DFT results

NaNbO₃ (sodium niobium oxide) (R3c, #161)
functional: r2SCAN
volume: 11.9 Å³ per atom
experimental value: volume = 11.93 Å³/atom (84 K, diffraction)

Ti2V2Si3Ge (Pm)
functional: r2SCAN
density of states within about 0.2 eV of the Fermi level: 0.649 states/eV per atom

MnFe₇ (Cmmm, #65), +1% (010) biaxial strain
functional: PBEsol
magnetic moment: 1.96 μB per atom

NbRu2Al (P4/mmm)
functional: SevenNet-l3i5 (machine-learned potential)
shear modulus (Hill average): 67.95 GPa
Young's modulus (Hill average): 187.1 GPa
elastic constant C11: 273.9 GPa
elastic constant C12: 233.2 GPa
elastic constant C13: 220.8 GPa
elastic constant C33: 413.8 GPa

HfZr₂SnS₈ (C2/m, #12), -1.5% (001) biaxial strain
functional: PET-OMAD-S+D3(BJ) (machine-learned potential)
volume: 20.9 Å³ per atom

ZrGeSi2O8 (C2)
functional: PW91
electron effective mass: 0.74 electron masses

Cd₂ZnTe₃ (Imm2, #44), uniaxial [001] strain of -0.75%
functional: r2SCAN
theoretical band gap: 1.30 eV

fcc nickel
functional: PBEsol
elastic constant C12: 183.1 GPa
elastic constant C44: 148.9 GPa
largest spin moment on one atom: 0.653 μB
Poisson's ratio (Hill average): 0.296
longitudinal speed of sound in a polycrystal: 6.282 km/s
transverse speed of sound in a polycrystal: 3.384 km/s
experimental value: C12 = 147 GPa (cubic, single crystal, 298 K), C44 = 124 GPa (cubic, single crystal, 298 K, adiabatic), ordered moment = 0.6 μB (fcc, for Ni, 0 K, neutron diffraction), Poisson's ratio = 0.31 (polycrystal, 295 K), longitudinal speed of sound = 5.63 km/s (polycrystal, 293 K), transverse speed of sound = 2.96 km/s (polycrystal, 293 K)

ZnSnO₃ (zinc metastannate) (R3c, #161), -1.2% (0001) biaxial strain
functional: PET-OMAD-S (machine-learned potential)
volume: 11.2 Å³ per atom

NaLiTaO₂ (Cm, #8)
functional: PET-OMat-S (machine-learned potential)
volume: 12.8 Å³ per atom

Cs₂MnNiI₆ (P3̄m1, #164), uniaxial [11̄00] strain of -3.6%
functional: PET-OMat-S (machine-learned potential)
volume: 40.3 Å³ per atom

ordered In₀.₇₅Ga₀.₂₅P₀.₇₅As₀.₂₅ (R3m, #160), -1% (0001) biaxial strain
functional: MACE-MPA-0+D3(BJ) (machine-learned potential)
energy relative to the unstrained cell: 2.137 meV/atom
mean in-plane stress, positive in tension: -1.369 GPa

ordered In₀.₇₅Ga₀.₂₅Sb (P4̄3m, #215)
functional: PBE
remark: doubtful; without LO-TO splitting
highest zone-center phonon: 176 cm⁻¹

AgGaSn (I4mm), +2% biaxial strain in the (001) plane
functional: PBEsol
lattice constant a: 3.195 Å
lattice constant c: 11.83 Å
density: 8.145 g/cm³
mean distance to the nearest neighbour: 2.883 Å
shortest distance from Ga to its first shell of neighbours: 2.790 Å
longest distance from Ga to its first shell of neighbours: 3.195 Å

Cu₂ZrP₂ (P3̄m1, #164), -0.8% (0001) biaxial strain
functional: LDA
volume: 14.6 Å³ per atom

SnSi5C6 (P3m1), at 6 GPa
functional: PBE
hole mass (harmonic mean over directions): 0.574 m_e

LiF (lithium fluoride) (Fm3̄m, #225)
functional: GW (G0W0@PBE)
theoretical band gap: 14.29 eV
experimental value: band gap = 14.4 eV

ordered Ga₀.₅Al₀.₅As₀.₅Sb₀.₅ (P3m1, #156), uniaxial [11̄00] strain of +1%
functional: PBEsol
energy relative to the unstrained cell: 0.535 meV/atom
uniaxial stress, positive in tension: 0.795 GPa

SnGe₁₀Si (Pm, #6)
functional: LAK
remark: doubtful: it includes the strain energy of another functional's geometry
formation energy: 0.06 eV per atom

VSe (vanadium monoselenide) (Cmcm, #63)
functional: rSCAN
magnetic moment: 0.00 μB per atom

ThFe2 (Fd-3m), spins alternating (001) planes
functional: r2SCAN
remark: doubtful: it includes the strain energy of another functional's geometry
energy relative to the ferromagnetic start: 272.0 meV per Fe atom

Sc₂O₃ (scandium(III) oxide) (R3̄c, #167)
functional: PBEsol
volume: 11.5 Å³ per atom
experimental value: Sc2O3 (Ia-3): volume = 11.96 Å³/atom (diffraction)

Co2PdFe (P21/m)
functional: LDA
magnetic moment: 1.53 μB per atom

GaB₅P₆ (P31m, #157)
functional: PBE
bulk modulus: 142 GPa

m-Ni₄B₃, ε_biax = +3% in the (100) plane, all other strains zero
functional: PBE
density of states within about 0.4 eV of the Fermi level: 0.466 states/eV per atom
energy relative to the unstrained cell: 20.12 meV/atom
mean in-plane stress, positive in tension: 11.69 GPa

ordered K₀.₅Na₀.₅Cl (P3̄m1, #164), +0.75% (0001) biaxial strain
functional: PBE0
theoretical smallest direct gap: 6.979 eV

cubic perovskite strontium stannate
functional: PBE
volume: 13.8 Å³ per atom
experimental value: SrSnO3 (Pnma): volume = 13.13 Å³/atom (diffraction)

Cr₅B₂Si (I4/mcm, #140), in the V₅B₂Si lattice
functional: MS2
density of states within about 0.4 eV of the Fermi level: 0.949 states/eV per atom

L21 TiNi₂In, +0.75% (001) biaxial strain
functional: optB86b-vdW
density of states within about 0.2 eV of the Fermi level: 0.889 states/eV per atom
mean Fermi velocity: 2.793 10⁵ m/s

Fe₂CoPt₃Ni₂ (Pmm2, #25), [001]–[010] shear strain: +4.5%
functional: PBE
mean distance to the nearest neighbour: 2.570 Å
shortest distance from Fe to its first shell of neighbours: 2.549 Å
longest distance from Fe to its first shell of neighbours: 2.792 Å

ordered PtCd₀.₅Zn₀.₅ (P4/mmm, #123)
functional: PET-OMAD-S (machine-learned potential)
formation energy: -0.45 eV per atom

wurtzite magnesium telluride, ε_biax = +2% in the (0001) plane, all other strains zero
functional: PBE
static dielectric constant: 8.3
experimental value: unstrained MgTe (β, wurtzite, P63mc): static permittivity = 6.1